Computed values

Task: estimate the HSE06 result for Ca₄TiN₄ (calcium titanium nitride) in P1̄, no. 2.
Answer: theoretical least direct gap 2.62 eV

Task: estimate the PBE0 result for Cd₂TeO₅ in C2/c, no. 15.
Answer: theoretical least direct gap 3.11 eV, density 6.93 g/cm³ and energy above competing phases 19 meV/atom

Q: What does HSE06 give for Hg₂ZnS₃ (mercury zinc sulfide) in Cc, no. 9?
A: The theoretical least direct gap is 1.16 eV, the theoretical band gap with spin-orbit coupling is 1.15 eV, the density is 6.57 g/cm³ and the energy above competing phases is 9 meV/atom.

Task: estimate the HSE06 result for Ga2Ge2O7 in P21/c.
Answer: theoretical least direct gap 4.55 eV and theoretical band gap with spin-orbit coupling 4.55 eV

Q: What does HSE06 give for Cs₆GaSb₃ (cesium gallium antimonide) in P2₁/m, no. 11?
A: The theoretical least direct gap is 1.20 eV.

Q: What does HSE06 give for Sc₃Ga₅O₁₂ (scandium gallium oxide) in Ia3̄d, no. 230?
A: The theoretical least direct gap is 5.45 eV and the theoretical band gap with spin-orbit coupling is 5.44 eV.

Task: estimate the HSE06 result for SbAsTe3 in P21/m.
Answer: theoretical least direct gap 0.55 eV

Task: estimate the r²SCAN+rVV10 result for baddeleyite (ZrO₂).
Answer: theoretical least direct gap 4.20 eV
Measurements on it find a smallest direct gap of 5.3 eV (monoclinic, electron energy loss spectroscopy).

Task: estimate the r²SCAN+U result for Gd₂W₂O₉ (gadolinium tungsten oxide) in P2₁/c, no. 14.
Answer: theoretical least direct gap 3.76 eV and theoretical band gap with spin-orbit coupling 3.72 eV

Q: What does HSE06 give for Ta₂NbO₇F in Cmmm, no. 65?
A: The theoretical least direct gap is 3.86 eV.

Q: What does HSE06 give for YAgTe2 in P-421m?
A: The theoretical least direct gap is 1.49 eV and the theoretical band gap with spin-orbit coupling is 1.38 eV.

Q: What does HSE06 give for RbScF₄ (rubidium scandium fluoride) in Pmmn, no. 59?
A: The theoretical least direct gap is 8.59 eV.